First-principles data

When Zr$_3$Te$_2$ in I4/mmm is calculated with r²SCAN, the volume per atom is 26.6 Å3/atom. We ran r²SCAN+rVV10 on Y$_2$NICl$_2$ in C2/m and found that its volume per atom is 27.3 Å3/atom. When Fe6CoAl in P4/mmm is calculated with r²SCAN, the volume per atom is 11.8 Å3/atom. When Sc$_2$In in P6$_3$/mmc is calculated with r²SCAN, the volume per atom is 23.0 Å3/atom. When K$_2$SnAs$_2$Se$_6$ in P$\bar{3}$ is calculated with r²SCAN+rVV10, the volume per atom is 28.7 Å3/atom. We ran r²SCAN on Ni$_5$CoS$_8$ in R$\bar{3}$m and found that its volume per atom is 14.7 Å3/atom. We ran HSEsol on layered perovskite Sr$_2$Nb$_2$O$_7$ in Cmc2$_1$ and found that its volume per atom is 13.5 Å3/atom. Experimentally, it has a volume of 13.58 Å³/atom (diffraction). When VRe2O9 in Cmc21 is calculated with r²SCAN+rVV10, the volume per atom is 14.8 Å3/atom. In the lab, it shows a volume of 15.43 Å³/atom (293 K, diffraction). When CaLaFeWO6 in Pc is calculated with r²SCAN+U, the volume per atom is 12.5 Å3/atom. When La$_3$Sb$_2$S in P$\bar{3}$m1 is calculated with r²SCAN, the volume per atom is 31.9 Å3/atom. We ran r²SCAN+rVV10 on CaAgSb in P6$_3$/mmc and found that its volume per atom is 25.2 Å3/atom. As measured, CaAgSb (Pnma) has a volume of 24.75 Å³/atom (diffraction). When SrO$_2$ in Immm is calculated with r²SCAN, the volume per atom is 15.2 Å3/atom. In the lab, SrO2 (I4/mmm) shows a volume of 13.76 Å³/atom (diffraction). We ran HSE on CaLa$_2$Se$_4$ in I$\bar{4}$2d and found that its volume per atom is 26.3 Å3/atom. When Rh$_2$Cd$_5$ in Pbam is calculated with r²SCAN, the volume per atom is 18.9 Å3/atom. When Sr2YTaO6 in I4/m is calculated with r²SCAN, the volume per atom is 14.1 Å3/atom. Measurements on Sr2YTaO6 (P21/c) find a volume of 14.04 Å³/atom (293 K, diffraction). When Ruddlesden-Popper Ca$_3$Ti$_2$O$_7$ is calculated with HSE, the volume per atom is 11.8 Å3/atom.